Q: What does PBEsol give for shandite Rh$_{3}$Sn$_{2}$S$_{2}$?
A: The computed band gap E$_{g}$ is 0.0 eV.

Q: What does MS2 give for ordered Zr$_{0.75}$Ti$_{0.25}$C in Pm$\bar{3}$m?
A: The computed band gap E$_{g}$ is 0.0 eV.

Q: What does HSE06@PBE give for BAl$_{2}$As$_{3}$ in P3m1?
A: The computed band gap E$_{g}$ is 1.2 eV.

Task: estimate the GW (G₀W₀@PBEsol) result for zinc-blende cadmium selenide in F$\bar{4}$3m.
Answer: computed band gap E$_{g}$ 1.2 eV
In experiments on it, the band gap is 1.7 eV (sphalerite, 300 K, direct).

Q: What does r2SCAN give for B$_{2}$AsSb in P$\bar{4}$m2?
A: The computed band gap E$_{g}$ is 1.0 eV.

Task: estimate the PBE0@PBE result for ZnSe (zinc selenide) ((001) plane strained biaxially by +2%).
Answer: computed band gap E$_{g}$ 2.9 eV
In experiments on unstrained ZnSe (F-43m), the band gap is 2.58 eV (298 K).

Q: What does PBE0@PBE give for wurtzite boron phosphide?
A: The computed band gap E$_{g}$ is 2.3 eV.
Experiment gives BP (F-43m) a band gap of 2.0 eV (300 K).

Q: What does GW (G₀W₀@PBE) give for rock-salt barium sulfide in Fm$\bar{3}$m?
A: The computed band gap E$_{g}$ is 3.4 eV.
When it is measured, the band gap is 3.78 eV.

Task: estimate the r2SCAN result for NiAl$_{3}$ (nickel trialuminide) in P$\bar{6}$m2.
Answer: computed band gap E$_{g}$ 0.0 eV
Experimentally, NiAl3 (Pnma) has a band gap of 0 eV (metallic, no gap).

Task: estimate the PBE0@PBE result for CsSbF6 in R-3.
Answer: computed band gap E$_{g}$ 8.4 eV

Q: What does PBEsol give for Tl2SiF6 in Fm-3m?
A: The computed band gap E$_{g}$ is 4.8 eV.

Task: estimate the HSE06 result for xenotime-type scandium phosphate.
Answer: computed band gap E$_{g}$ 6.8 eV
When ScPO4 (I41/amd) is measured, the optical gap is 7.5 eV (powder, exciton peak in VUV luminescence excitation spectrum).